orthorhombic Ag3AsS4 (No. 31) / DFT-PBEsol / cell parameter a 7.738 Å / lattice parameter b 6.869 Å / c-axis lattice parameter 6.541 Å [experimental value: a = 7.801, b = 6.973, c = 6.567 Å (diffraction, on the paper's own axes)]
triclinic AlIn5PSb5 (No. 1), neutral indium vacancy (site 5 of 5), cell size N_atoms = 36 / DFT-r2SCAN / average outward relaxation of the first-neighbor shell around the defect -0.457 Å / maximum atomic displacement in the host lattice 0.730 Å
M-O4TaY (No. 15), calcium replacing tantalum, 1 of 4 replaced / r2SCANh / calculated width of the largest electronic gap close to EF 3.134 eV / calculated energy separation between the highest filled and lowest empty states 0.369 eV / total spin magnetic moment of the cell 3 Bohr magnetons / largest local magnetic moment (spin contribution) 0.715 Bohr magnetons [experimental value: undoped O4TaY (C2/c): optical gap = 5.0 eV (single crystal, absorption edge from Tauc plots of polarized transmittance)]
tetragonal lanthanum silver sulfide La5AgS8 (No. 82), neutral silver-on-lanthanum antisite defect (site 2 of 2), 28 atoms per supercell, pure elements as reference / SCAN+rVV10 (remark: doubtful: it includes the strain energy of another functional's geometry) / ΔEf 7.10 eV